cotunnite (PbCl2) (space group Pnma) / HSE06 / heat of formation -1.23 eV/atom; vs measured: formation enthalpy = -359.5 kJ/mol (at 298 K)